Calculated properties

ordered In0.5Al0.5As0.5P0.5 (Pm)
functional: SevenNet-0 (machine-learned potential)
formation energy: -0.39 eV per atom

Sc2GaN3 (scandium gallium nitride) (P3m1), P3m1 order with 17% unlike pairs
functional: GW (G0W0 from PBE)
calculated smallest direct gap: 3.356 eV

Sr3ReH7 (strontium rhenium hydride) (P6_3/mmc)
functional: DFT-PBE
mean electron effective mass: 0.91 electron masses

cubic KSnI3, at 2 GPa
functional: DFT-r2SCAN
volume: 43.5 Å³ per atom

ordered Mg0.25Cd0.5Zn0.25S (P3m1)
functional: PET-MAD-S 1.6 (machine-learned potential)
volume: 23.2 Å³ per atom

B2S2Te (I4_1md), at 3 GPa
functional: PET-OMat-S (machine-learned potential)
volume: 16.4 Å³ per atom

CaMgGe (F-43m)
functional: DFT-PBEsol
remark: doubtful
mean electronic relative permittivity: 13.37
long-wavelength refractive index (mean over directions): 3.657

delta-NbN
functional: DFT (LDA)
formation energy: -1.42 eV per atom
measured: NbN (phase not stated): formation enthalpy -236.4 kJ/mol (298.15 K)

ordered In0.25Al0.75P0.5As0.5 (Pm), +1.6% biaxial strain in the (001) plane
functional: MS2
mean electron effective mass: 0.34 electron masses

Na2CdSn (P63/mmc)
functional: PET-OMat-S (machine-learned potential)
formation energy: -0.20 eV per atom

TiGeO4 (Cmmm), +0.5% biaxial strain in the (010) plane
functional: DFT-PBEsol
remark: doubtful
mean electronic relative permittivity: 6.020

Hf2NbVO8 (hafnium niobium vanadium oxide) (Cmm2), -1% uniaxial strain along [100]
functional: DFT-PBEsol
remark: doubtful
density of states within about 0.4 eV of the Fermi level: 0.313 states/eV per atom
spin polarisation near the Fermi level: 94.74 %

intermetallic CoAg (Cmmm)
functional: DFT-PBEsol
formation energy: 0.50 eV per atom

cubic SrZrO3 (Pm-3m), at 5 GPa
functional: GW (G0W0 from PBE)
calculated smallest direct gap: 5.270 eV

L21 NbFe2Al, +0.75% biaxial strain in the (001) plane
functional: DFT-PBEsol
energy relative to the unstrained cell: 1.759 meV/atom
mean in-plane stress, positive in tension: 3.360 GPa

CaS3 (calcium sulfide) (Pmm2)
functional: PBE+D3(BJ)
remark: doubtful
density of states within about 0.2 eV of the Fermi level: 0.159 states/eV per atom

HfTi2VO8 (Cm), +3% biaxial strain in the (001) plane
functional: DFT-PBE
largest spin moment on one atom: 0.961 μB
energy relative to the unstrained cell: 19.00 meV/atom
mean in-plane stress, positive in tension: 7.760 GPa

GeBiSbTe4 (I-4m2)
functional: PET-MAD-S 1.6 (machine-learned potential)
volume: 32.6 Å³ per atom

PbZrN2 (lead zirconium nitride) (P3m1), at 4.5 GPa
functional: r2SCAN+rVV10
volume: 18.2 Å³ per atom

intermetallic MnFeCoNi (P2/m), -1.5% biaxial strain in the (001) plane
functional: DFT-PBE
lattice constant a: 4.295 Å
lattice constant b: 2.436 Å
lattice constant c: 4.371 Å
density: 8.813 g/cm³
mean distance to the nearest neighbour: 2.436 Å
shortest distance from Mn to its first shell of neighbours: 2.436 Å

ordered Mg0.375Zn0.625S0.875Se0.125 (P3m1), +2% biaxial strain in the (11-20) plane
functional: DFT-PBEsol
strain normal to the (11-20) plane: -1.682 %

LiVO2 (lithium vanadium oxide) (R-3m)
functional: PET-OMAD-S (machine-learned potential)
remark: without LO-TO splitting
highest zone-center phonon frequency: 615 cm⁻¹

NbSi2C2Sn (Imm2), at 3 GPa
functional: r2SCAN+SOC
density of states within about 0.2 eV of the Fermi level: 0.407 states/eV per atom

ordered Mg0.2Hg0.4Zn0.4S (Imm2)
functional: MACE-MPA-0 (machine-learned potential)
lowest optical phonon at the zone centre (negative if imaginary): 28.60 cm⁻¹

MoO3, sheet, -1.5% biaxial strain in its plane
functional: DFT-PBEsol
mean distance to the nearest neighbour: 1.758 Å
height between the outermost atoms: 6.388 Å
shortest distance from Mo to its first shell of neighbours: 1.672 Å

Th2SbN2 (I4/mmm)
functional: DFT-r2SCAN
density of states within about 0.2 eV of the Fermi level: 0.183 states/eV per atom

α-Li3N, -0.5% biaxial strain in the (0001) plane
functional: DFT-PBEsol
volume: 10.8 Å³ per atom
measured: unstrained Li3N (P6/mmm): volume 11.36 Å³/atom (diffraction)

CoGa2O4 (cobalt gallium oxide) (Fd-3m)
functional: DFT-PBE
lattice constant a: 8.448 Å
density: 5.781 g/cm³
mean distance to the nearest neighbour: 2.000 Å
shortest distance from Co to its first shell of neighbours: 1.991 Å
longest distance from Co to its first shell of neighbours: 1.991 Å
measured: a = 8.307 Å (partly inverse spinel, inversion parameter 0.45)

Zr2TiPtSi4 (zirconium titanium platinum silicide) (Pm), -1% biaxial strain in the (100) plane
functional: CHGNet 0.3.0 (machine-learned potential)
energy relative to the unstrained cell: 1.075 meV/atom
mean in-plane stress, positive in tension: -0.990 GPa

Ti3MoS8 (titanium molybdenum sulfide) (P-6m2), +2.4% uniaxial strain along [11-20]
functional: PBE+D3(BJ)
energy relative to the unstrained cell: 4.439 meV/atom
uniaxial stress, positive in tension: 3.352 GPa

ordered Sc0.4Ga0.4Al0.2N (C2/m), on the lattice of Sc2In2AlN5
functional: DFT-r2SCAN
hole mass (harmonic mean over directions): 0.451 m_e

ScAlO3 (scandium aluminum oxide) (R-3c), at 20 GPa
functional: AM05
remark: doubtful: the differences between the cells may be largely numerical noise or rounding
hole mass (harmonic mean over directions): 0.916 m_e